First-principles data

With QSGW, we obtain for SnCaO3 (#63) (-2% strain applied along the [100] axis) a theoretical bandgap energy of 5.90 eV. As measured, unstrained SnCaO3 (perovskite, Pnma) has an optical gap of 4.44 eV.

Calculations on MoZr5 (#12) (+2.4% equibiaxial strain in (001)) with SG4 yield a theoretical bandgap energy of 0.00 eV.

Calculations on Ca2Ba2As2O (#139) with r²SCAN0 yield a theoretical bandgap energy of 1.99 eV.

With GLLB-SC, we obtain for PtRuTiHfSb2 (#9) a theoretical bandgap energy of 1.48 eV.

Calculations on roquesite (InCuS2) with DFT-HSE06 yield a theoretical bandgap energy of 1.23 eV. Measurements on it find a band gap of 1.5 eV (chalcopyrite, 298 K).

With DSH, we obtain for Cd2SrRb2S4 (#12) a theoretical bandgap energy of 3.71 eV.

Calculations on AlZn2Au3 (#65) (under 2.5 GPa pressure) with DFT-r2SCAN yield a theoretical bandgap energy of 0.00 eV.

Calculations on wolframite-type TaScO4 (-1% strain applied along the [010] axis) with AK13 yield a theoretical bandgap energy of 4.53 eV.

With GW (G0W0 from PBE), we obtain for B2 RuV (under biaxial strain of +3% in the (110) plane, other dimensions fixed) a theoretical bandgap energy of 0.00 eV. Experimentally, unstrained RuV (CsCl type, Pm-3m) has a band gap of 0 eV (a metal, no gap).

With HISS, we obtain for Al6MoZr (#123) a theoretical bandgap energy of 0.00 eV.

With PBEsol+DMFT, we obtain for ilmenite-type LiNbO3 (R-3) (+1% biaxial strain in the (0001) plane) a theoretical bandgap energy of 4.97 eV. When unstrained LiNbO3 (R3c) is measured, the band gap is 3.95 eV (optical absorption).

With r²SCAN+SOC, we obtain for SnBa2Ge (#38) (+0.75% equibiaxial strain in (001)) a theoretical bandgap energy of 0.00 eV.

With DFT-HSE06, we obtain for NiIr5 (#123) (+2% equibiaxial strain in (110)) a theoretical bandgap energy of 0.00 eV.

With MS-B86bl, we obtain for Cs3H2Br (#164) a theoretical bandgap energy of 3.46 eV.

With DFT (LDA), we obtain for Ni2CuZn5 (I4/mmm) a theoretical bandgap energy of 0.00 eV.

Calculations on wurtzite-derived MoZn3N4 (under biaxial strain of -3% in the (001) plane, other dimensions fixed) with vdW-DF3-opt2 yield a theoretical bandgap energy of 2.13 eV.